Calculated properties

r²SCAN+rVV10 gives InSiTe3 (10-13) in P-31m a surface energy of 0.24 J/m².

G₀W₀@r²SCAN gives TlLaZrO4 in P4/nmm a calculated band gap by G0W0 of 3.45 eV.

r²SCANh gives Ba7SnNb16O48 in Fmm2 a calculated band gap of 2.76 eV.

r²SCAN+rVV10 predicts that Zn3AuGaS5 in P1 has a magnetic moment of 0.00 μB per atom.

hybrid DFT (HSE06) gives RbCrV2O7 in P2/c a calculated band gap of 3.06 eV.

DFT (r2SCAN) gives the (20-23) surface of HfRe2 in P63/mmc a surface energy of 3.22 J/m².

r²SCAN+rVV10 predicts that Sr3BiP in P2_1/c has a bulk modulus of 33 GPa.

DFT (r2SCAN) predicts that Li3LaPt2 (11-20) in P6/mmm has a surface energy of 0.86 J/m².

r²SCAN+rVV10, for its lowest face gives Ca6Sn2O in Fm-3m a surface energy of 0.83 J/m² and an ionisation energy of the face of 2.14 eV.

r²SCAN+U predicts that Mo4O11 in Pc has a largest atomic moment of 1.27 μB, a magnetisation of 0.03 T and a lead of parallel spins over the best other order of -48 meV per magnetic atom.

r²SCAN+rVV10 gives Ba3Hg3Bi4 in I-43d a shear modulus of 21 GPa and a Young's modulus of 54 GPa.

hybrid DFT (HSE06) predicts that ordered Sn0.5Ge0.5O2 in I4_1md has a calculated least direct gap of 3.06 eV and a calculated band gap with spin-orbit coupling of 3.06 eV.

hybrid DFT (HSE06) predicts that beta-AgVO3 in Cm has a calculated least direct gap of 2.86 eV and a calculated band gap with spin-orbit coupling of 2.82 eV.

DFT-PBEsol gives Mo2IrB2 (110) in Pnnm a surface energy of 3.24 J/m².

DFT (r2SCAN) gives Hf5Sn3 in P6_3/mcm a calculated band gap of 0.00 eV.

r²SCAN+rVV10 gives Sr3SiO5 in I4/mcm a magnetic moment of 0.00 μB per atom.

In the lab, CuAl2 (I4/mcm) shows a volume of 14.96 Å³/atom (diffraction). revTPSS gives theta-CuAl2 in I4/mcm a volume of 14.4 Å³ per atom.

DFT (r2SCAN) predicts that Ta3Mo2Os in P-3m1 has a density of 15.65 g/cm³, an energy above competing phases of 1 meV/atom, a cohesive energy of 7.58 eV/atom and a states at Fermi level of 0.52 per eV per atom.

DFT (r2SCAN) predicts that ScTcGe2 in Immm has a bulk modulus of 149 GPa.

r²SCAN+rVV10 gives BiIn4Te3 in I4/mmm a bulk modulus of 50 GPa.

DFT (r2SCAN) predicts that V64MoSi31C32 in P-6m2 has a volume of 11.2 Å³ per atom.

G₀W₀@r²SCAN gives Ca3AlAs3 in Pnma (start: r²SCAN) a least direct gap by G0W0 from r2SCAN of 1.77 eV and an excess of the least direct gap over the band gap by G0W0 from r2SCAN of 0.00 eV.

DFT (r2SCAN) predicts that Ti3Rh2In3 in P-62m has a volume of 17.6 Å³ per atom.

the study of a defect (r²SCAN, against HSE06's band edges) predicts that a Ni_Al center in ordered AlSb0.125As0.875 in F-43m has a defect's formation energy in mid-gap, under the growth that favours it of 2.24 eV and a defect's formation energy in mid-gap on its cheapest site, under the growth that favours it of 2.24 eV.

hybrid DFT (HSE06) predicts that CrSn15Te16 in Im-3m has a calculated band gap of 0.00 eV.

hybrid DFT (HSE06) gives langasite Ba3Fe3TaSi2O14 (remark: the magnetic order is undecided) a magnetic moment of 0.22 μB per atom.

DFT (LDA) predicts that Mg6Cu2In in Immm has a formation energy of -0.09 eV per atom.

r²SCAN, without spin-orbit coupling, over all directions predicts that InSiS3 in R-3 has an electron effective mass of 0.28 electron masses.

r²SCAN+rVV10 gives Bi2TiO5 in Cmc2_1 a shear modulus of 42 GPa and a Young's modulus of 99 GPa.

DFT (r2SCAN) predicts that the (10-1) surface of V4Al5 in C2/m has a surface energy of 1.85 J/m².

the study of doping limits (r²SCAN, against HSE06's band edges) gives Ba3InAs3 in Pnma a n-type doping limit below the conduction-band bottom of -0.36 eV, a p-type doping limit above the valence-band top of 0.04 eV and a lower doping limit of -0.36 eV.

DFT (r2SCAN) gives orthorhombic SrNbO3 (110) a surface energy of 1.47 J/m².